Benchmark for C16H8Br8GaS4Se8 (C2/c)

Volume: calculated: r2SCAN+D3(BJ) 18.76 Å³/atom; r2SCAN+D3(BJ)-ATM 18.97 Å³/atom; rVV10 18.66 Å³/atom | lab: 19.03 Å³/atom (293 K, diffraction)